Computed values

We ran HSE06 on tetragonal dysprosium niobate (remark: 4f levels left out) and found that its calculated band gap is 5.46 eV. As measured, DyNbO4 (C2/c) has an optical gap of 4.93 eV (from a fit with excitons, not a Tauc plot, at room temperature, by diffuse reflectance, on a powder). We ran VASP (PBEsol with hybrid band edges) on sodium-doped SnS (10^20 cm⁻³) codoped with lead (10^19.4 cm⁻³) and grown at T = 300 °C with anion share 1 (remark: in holes, at the solubility limit) and found that its log10 of the doping limit per cm³ is 19.71.